Computed values

Crystal	Space group	System	Method	Remark	Result	measured
Li2BeH(NH2)3	P1, triclinic	-	DFT-HSE06	-	calculated lowest direct bandgap 5.63 eV; D_calc 1.06 g/cm3	-
KAlS2	P2_12_12_1, orthorhombic	-	an optimally tuned hybrid	-	calculated electronic band gap 6.16 eV	-
KCrVF6	I-4m2	-	r2SCAN+U	-	highest magnetic moment on any atom 3.08 μB; saturation magnetisation μ_0M_s 0.00 T; E(lowest non-FM order) − E(FM) -14.5 meV per magnetic atom	-
SiH2F2	P2_1/c, monoclinic	-	r2SCAN+D4	-	average volume per atom 13.2 Å^3/atom	-
BaTaWO6	P2/m, monoclinic	nonmagnetic calculation	DFT-r2SCAN	-	average volume per atom 13.2 Å^3/atom	-
BP3N6	P2_1, monoclinic	-	DFT-r2SCAN	-	net spin moment 0.00 μB per atom	-
elemental iodine	I4/mmm, tetragonal	-	r2SCAN+D3	-	net spin moment 0.18 μB per atom	-
Sr3Ir4Sn4	I-43m, cubic	-	DFT-PBE	-	D_calc 9.17 g/cm3; decomposition energy (negative if stable) -31 meV/atom; E_coh per atom 4.75 eV per atom; DOS at the Fermi level 0.73 per eV per atom	-
AgSn2P2	R-3m	-	rev-vdW-DF2	-	average volume per atom 22.9 Å^3/atom	-
Sr3Fe2O5Cl2	I4/mmm, tetragonal	-	DFT-PBE	-	highest magnetic moment on any atom 3.67 μB; saturation magnetisation μ_0M_s 0.60 T	ordered moment = 4.4 μB (for Fe, at a low temperature, by neutron diffraction, on a powder)
Sm3TiSb5	P63/mcm	-	r2SCAN+rVV10	-	average volume per atom 25.8 Å^3/atom	volume = 25.49 Å³/atom (295 K, diffraction)
KNb4O5F	P4/mmm	-	DFT-PBE	-	heat of formation -2.32 eV per atom	-
Ba2ZnF6	I4/mmm, tetragonal	-	DFT-HSE06	-	calculated electronic band gap 7.27 eV	-
LiBaIn3N4	Cm, monoclinic	-	r2SCANh	-	net spin moment 0.00 μB per atom	-
Hf2PdCu	Amm2, orthorhombic	-	DFT-PBE	-	D_calc 12.10 g/cm3; decomposition energy (negative if stable) 43 meV/atom; E_coh per atom 5.40 eV per atom; DOS at the Fermi level 0.97 per eV per atom	-
HfRhSn	F-43m, cubic	-	DFT-r2SCAN	-	average volume per atom 20.9 Å^3/atom	-
CmTlPb2Po4	I4/mmm, tetragonal	-	DFT-r2SCAN	-	D_calc 9.48 g/cm3; decomposition energy (negative if stable) 42 meV/atom; E_coh per atom 3.13 eV per atom	-
Na2Mn2O(AsO4)2	Cm, monoclinic	-	r2SCAN+U	-	average volume per atom 14.9 Å^3/atom	-
Li2ZnO2	C2, monoclinic	-	DFT-r2SCAN	-	D_calc 3.77 g/cm3; E_coh per atom 3.79 eV per atom	-
CrTiO3	P-1	-	r2SCAN+U+rVV10	-	heat of formation -2.76 eV per atom	-
Cs3Fe3Ru2O12	P1, triclinic	-	r2SCAN+U	-	average volume per atom 16.4 Å^3/atom	-
VOCl2	Ama2	-	r2SCAN+U	the magnetic order is undecided	highest magnetic moment on any atom 0.76 μB; saturation magnetisation μ_0M_s 0.15 T; E(lowest non-FM order) − E(FM) 0.0 meV per magnetic atom	-
Tl7O2F3	Cm	-	r2SCAN+rVV10	-	net spin moment 0.00 μB per atom	-
CsInO2	R-3m, rhombohedral	-	DFT-r2SCAN	-	D_calc 6.84 g/cm3; decomposition energy (negative if stable) 46 meV/atom; E_coh per atom 3.82 eV per atom	-
Rb2Pt3O8	R-3m	-	r2SCAN+rVV10	-	average volume per atom 15.8 Å^3/atom	-
Ba2Sr2NiO5	R-3m, rhombohedral	-	r2SCAN+U	-	calculated lowest direct bandgap 2.84 eV	-
Ca2Mn2CoSi3	P4/nmm	-	DFT-r2SCAN	-	heat of formation -0.50 eV per atom	-
Li2DyVO4	Cmmm, orthorhombic	-	DFT-r2SCAN	4f moments left out	net spin moment 0.00 μB per atom	-
Sr(OH)2·2H2O	C2, monoclinic	-	r2SCAN+rVV10	-	heat of formation -1.45 eV per atom	-
TaMnSb	F-43m, cubic	-	DFT-r2SCAN	-	average volume per atom 18.4 Å^3/atom	-
Mg4Pd7As6	Im-3m, cubic	-	DFT-r2SCAN	-	average volume per atom 16.8 Å^3/atom	-
TlTaCl6	F-43m, cubic	-	r2SCAN+rVV10	-	average volume per atom 29.2 Å^3/atom	-